Computed values

Compound & Symmetry & System & lab value & Method & Remark & EA [eV] \\
\hline
ordered Si0.5Ge0.5(11-20) surface & P3m1 & 6.0 Å film, hydrogen-capped & - & DFT-LDA & - & 3.44 \\
InGaSeTe & - & sheet & - & GGA-PBE & doubtful & 4.55 \\
PtSnS & P213 & (001) surface, 9.2 Å film & - & GGA-PBE & - & 4.63 \\
SnSi5(11-20) surface & P3m1 & 4.0 Å film, hydrogen-capped & - & GGA-PBE & - & 3.04 \\
ordered Hf0.5Ti0.5O2(010) surface & P21212 & 10.1 Å film & - & GGA-PBEsol & - & 3.93 \\
SiP & C2/m & atomically thin sheet, 1 layer & - & DFT-LDA & - & 4.21 \\
BiSbTe3 & - & atomically thin sheet & - & PW91 & - & 4.31 \\
3R-MoS2 & - & atomically thin sheet, 3 layers & MoS2 (P63/mmc): electron affinity 4 eV & DFT-LDA & doubtful & 4.62 \\
MoWS4 & - & neutral W vacancy in a sheet, 36-atom cell & - & GGA-PBE & - & 5.45 \\
Ba5P4(100) surface & Pnma & 8.3 Å film & - & HSE & - & 1.37 \\
ordered Mg0.5Cd0.5Te(11-20) surface & P3m1 & 6.9 Å film & - & PBE+D4 & - & 3.36 \\
theta-Al2O3 & C2/m & (100) surface, 5.8 Å film & Al2O3 (amorphous): electron affinity 3 eV & DFT-LDA & - & 2.75 \\
Ga2PAs & P3m1 & (11-20) surface, 5.9 Å film & - & DFT-LDA & - & 4.73 \\
layered hexagonal AlN(11-20) surface & - & 13.2 Å film & AlN (phase not stated): electron affinity 1.9 eV (clean surface, approximate) & GGA-PBE & - & 2.53 \\
HfSnO4 & P-421m & (100) surface, 4.8 Å film & - & GGA-PBEsol & - & 5.59 \\
GaInPSb(11-20) surface & R3m & 8.5 Å film & - & GGA-PBEsol & - & 3.96 \\
ZnLaSbO(100) surface & P4/nmm & 6.3 Å film & - & optB88-vdW & - & 2.54 \\
alpha-MgCl2 & R-3m & atomically thin sheet, 3 layers & - & HSE06@PBE & - & 1.90 \\
ordered Cd0.5Hg0.5S & - & (11-20) thin film, about 8 Å thick & - & revPBE & - & 4.36 \\
ordered Sc0.6Ga0.4N(100) surface & C2/m & 13.5 Å film & - & r²SCAN & - & 3.31 \\
VMnO4(100) surface & Pmn21 & 5.7 Å film & - & WC & - & 5.28 \\
HfSSe & C2/m & atomically thin sheet, 5 layers & - & GGA-PBEsol & - & 5.24 \\
BiSeI(010) surface & Pnma & 4.2 Å film & BiSeI (Pnma): electron affinity 4.1 eV (film, UPS ionisation energy minus the measured optical gap) & DFT-LDA & - & 4.33 \\
SnC & - & atomically thin sheet & - & GGA-PBE & - & 3.42 \\
AlScY2O6(11-20) surface & P-6m2 & 5.3 Å film & - & LAK & - & 1.78 \\
ordered InBr0.5I0.5(010) surface & Amm2 & 9.3 Å film & - & HSE & - & 3.37 \\
ZnCdMgO3(11-20) surface & P3m1 & 9.4 Å film & - & HSE06@PBE & - & 4.22 \\
CaAsTe3 & R-3 & atomically thin sheet, 2 layers & - & PBE+D3(BJ) & - & 4.70 \\
sinoite (Si2N2O) & - & (110) surface, 4.7 Å film & - & HSE06@PBE & - & 2.95 \\
Sb & - & (11-20) thin film, about 11 Å thick, with As for the outermost Sb & - & HSEsol & doubtful: the k-points may have missed a band edge, or a crossing of bands & 4.79 \\
ordered CrBr0.5Cl2.5 & - & atomically thin sheet & - & PBE+rVV10L+U & doubtful & 4.57 \\
ordered Ge0.75Si0.25(10-11) surface & R-3m & 10.3 Å film, hydrogen-capped & - & GGA-PBEsol & - & 3.69 \\